| Crystal | Space group | measured | Theory | Result |
|---|---|---|---|---|
| MoSn2 | No. 140 | - | PET-OMAD-S (machine-learned potential) | elastic constant C44 58.15 GPa; Poisson's ratio (Hill average) 0.267; longitudinal speed of sound in a polycrystal 4.890 km/s; transverse speed of sound in a polycrystal 2.759 km/s; elastic Debye temperature 335.1 K |
| InAl4BP6 | No. 156 | - | SevenNet-0 (machine-learned potential) | elastic constant C44 14.67 GPa; Poisson's ratio (Hill average) 0.364; Vickers hardness (empirical estimate) 3.606 GPa; longitudinal speed of sound in a polycrystal 6.206 km/s; transverse speed of sound in a polycrystal 2.871 km/s; elastic Debye temperature 354.5 K |
| Cd3Pt4Ag | I4/mmm | - | PET-OMAD-S (machine-learned potential) | elastic constant C44 71.31 GPa; Poisson's ratio (Hill average) 0.362; longitudinal speed of sound in a polycrystal 3.857 km/s; transverse speed of sound in a polycrystal 1.795 km/s; elastic Debye temperature 236.9 K |
| silver tetraiodomercurate | No. 111 | Ag2HgI4 (I-4): Debye temperature = 82 K (from elastic constants, longitudinal and transverse sound velocities) | PET-OMAD-S (machine-learned potential) | elastic constant C44 8.64 GPa; Poisson's ratio (Hill average) 0.330; longitudinal speed of sound in a polycrystal 1.803 km/s; transverse speed of sound in a polycrystal 0.907 km/s; elastic Debye temperature 91.35 K |